Simulation summary

When KPt2As2 in C2/m, No. 12 is calculated with r2SCAN+rVV10, the solar absorptance of a flat surface is 56 %, the intermediate-to-maximum principal plasma frequency ratio is 0.66 and the volume-normalized absorption cross-section of a small spherical particle in water, averaged over λ = 400–700 nm is 17.1 μm² per μm³.

When CaThH4 in P4/mmm, No. 123 is calculated with r2SCAN, the E_f is -0.62 eV/atom.

When Y2CO in R-3m, No. 166 is calculated with r2SCAN, the ρ is 5.57 g/cm^3, the E_hull (compound itself excluded from the hull) is 8 meV/atom, the cohesive energy (E_coh) is 6.62 eV/atom and the density of states at the Fermi level is 0.02 per eV per atom.

We ran PBEsol on NiAs-type PtSn in P63/mmc, No. 194 and found that its ratio of the largest to the smallest principal resistivity is 2.29, its phonon-limited resistivity along the most conductive direction at 300 K is 6.24 μΩ-cm, its square-wire resistivity ρ (w = 8 nm, T = 300 K) is 16.1 μΩ-cm, its electron momentum relaxation time at 300 K (Drude model) is 12.0 fs, its plasma frequency (PBEsol) is 7.29 eV and its phonon-limited electrical resistivity at 77 K from the Ziman formula is 1.59 μΩ-cm.

We ran r2SCAN on Li2Te in Pn-3m and found that its average volume per atom is 36.2 Å3/atom. When Li2Te (Fm-3m) is measured, the volume is 22.93 Å³/atom (diffraction).

When VRuAs in F-43m, No. 216 is calculated with HSE06, the computed smallest direct band-gap energy Eg,dir is 1.93 eV.

We ran a learned potential, Reuss's bound at 300 K, on a structure that the potential relaxed and DFT didn't on Pt2AlTaO8 in Cmm2, No. 35 and found that its Reuss bulk modulus at 300 K from a machine-learning interatomic potential is 247.9 GPa.

We ran r2SCAN on Sr3Cu4P4F2 in I4/mmm, No. 139 and found that its ρ is 5.12 g/cm^3, its E_hull (compound itself excluded from the hull) is -10 meV/atom, its cohesive energy (E_coh) is 4.29 eV/atom and its density of states at the Fermi level is 0.33 per eV per atom.

We ran r2SCAN on AuGa in Pnma, No. 62 and found that its spectral width of the hyperbolic region is 0.00 eV, its chroma C* is 0.00, its perceptual lightness L* is 89, its CIELAB red–green component is 0.00, its b* value is 0.00 and its lowest plasma energy Ep over electric-field directions is 5.21 eV.

We ran an independent-particle absorption spectrum with spin-orbit coupling (r2SCAN, with HSE06's shift) on Ca2P2Se6 in P21/c (gap: HSE06, wavelength: 589, thickness: 500) and found that its computed absorption onset relative to the band gap with spin–orbit coupling is 0.12 eV, its refractive index at 589 nm including spin-orbit coupling is 2.67 and its birefringence Δn at 589 nm including spin-orbit coupling is 0.093.

We ran full matrix elements in PBEsol, on HSE06's bands on CsAgAu2S2 in C2/m and found that its hole mobility calculated with full matrix elements is 56 cm2/V·s.

When Sn3TaS8 in P-3m1, No. 164 is calculated with PBEsol, the net spin moment is 0.00 μB/atom.

We ran HISS on rhombohedral cadmium metastannate and found that its HISS-predicted energy gap is 3.81 eV and its computed Eg^dir − Eg (HISS) is 0.06 eV. In the lab, it shows a band gap of 3.07 eV (ilmenite).

We ran r2SCAN on K2Cu2TiS4 in P42/mcm, No. 132 and found that its net spin moment is 0.00 μB/atom.

We ran r2SCAN+rVV10 on Ca3B2C4N4 in C2/m, No. 12 (remark: without LO-TO splitting) and found that its ω_max(Γ) is 1961 cm-1.

We ran r2SCAN with spin-orbit coupling on MgBeGeSe4 in I-4 and found that its αR (CBM, r2SCAN) is 0.04 eV Å and its valley splitting at the valence band maximum (r2SCAN) is 0.000 meV.

We ran r2SCAN+rVV10 with independent particles and HSE06's gap, where absorption reaches 1 per μm on scandium oxychloride (ScOCl) in Pmmn, No. 59 and found that its absorption onset (α = 1 μm⁻¹) is 6.08 eV.

When Rb2Au2Cl5 in P-1, No. 2 is calculated with r2SCAN, the current spin polarisation (positive for majority spin) is 0.0 %, the minimum plasma frequency over all directions is 0.01 eV, the maximum plasma frequency (r2SCAN) is 3.65 eV, the ρλ figure of merit is 116.1 10⁻¹⁶ Ω m², the ρλ figure of merit along the optimum axis is 38.7 10⁻¹⁶ Ω m² and the root-mean-square Fermi speed ⟨v_F²⟩^(1/2) is 10.53 10⁵ m/s.

We ran r2SCAN on YRh3C in Pm-3m, No. 221 and found that its spectral width of the hyperbolic region is 0.00 eV, its chroma C* is 6, its perceptual lightness L* is 80, its CIELAB red–green component is -6, its b* value is 2 and its lowest plasma energy Ep over electric-field directions is 1.97 eV.

When CsCuF4 in I4/mcm, No. 140 is calculated with r2SCAN+rVV10, the net spin moment is 0.00 μB/atom.

We ran r2SCAN+rVV10 on KSnSb in P63mc, No. 186 and found that its average volume per atom is 36.3 Å3/atom. In the lab, KSnSb (P63mc) shows a volume of 35.89 Å³/atom (diffraction).

When LiZrPt2 in P4/mmm, No. 123 is calculated with r2SCAN, from the optical spectrum, the ωp,intra is 5.06 eV.

When CaPd2I6 in C2/m, No. 12 is calculated with r2SCAN+rVV10, the ρ is 5.28 g/cm^3, the E_hull (compound itself excluded from the hull) is 136 meV/atom and the cohesive energy (E_coh) is 2.84 eV/atom.

When Mo2CuAl2B2 in Cmmm is calculated with r2SCAN, the incompressibility is 204 GPa.

When NeP2 in P63/mmc, No. 194 is calculated with r2SCAN+D4, the average volume per atom is 22.7 Å3/atom.

When Li5Bi6 in Immm, No. 71 is calculated with r2SCAN, the E_f is -0.34 eV/atom.

We ran r2SCAN on LiCuSb in P63mc, No. 186 and found that its intermediate-to-maximum principal plasma frequency ratio is 0.80.

We ran r2SCAN on Ta2MoH2 in C2, No. 5 and found that its ρ is 13.48 g/cm^3, its cohesive energy (E_coh) is 5.37 eV/atom and its density of states at the Fermi level is 0.29 per eV per atom.

We ran r2SCAN+rVV10 on CoNbTe2 in Cmce, No. 64 and found that its average volume per atom is 22.7 Å3/atom. In experiments on it, the volume is 22.05 Å³/atom (diffraction).

When Pd2Hg in Immm, No. 71 is calculated with r2SCAN, the ρph(300 K) along the best-conducting direction (r2SCAN) is 2.66 μΩ-cm, the resistivity anisotropy ρ_max/ρ_min (r2SCAN) is 1.36, the phonon-limited electrical resistivity at 77 K from the Ziman formula is 0.57 μΩ-cm, the phonon-limited temperature coefficient of resistivity α (r2SCAN, 300 K) is 0.349 % per K, the τ_Drude (300 K, r2SCAN) is 39.3 fs and the Drude plasma frequency calculated with r2SCAN is 6.49 eV.

When MoIn5Se2 in P-3m1, No. 164 is calculated with r2SCAN+rVV10, the intraband plasma frequency maximised over crystal directions is 6.52 eV and the largest minus smallest principal plasma frequency is 5.89 eV.

We ran HSE06 with spin-orbit coupling on CsK2P11 in R32, No. 155 and found that its difference between the direct and fundamental band gaps (HSE06+SOC) is 0.10 eV and its HSE06 band gap reduction due to spin-orbit coupling is 0.00 eV.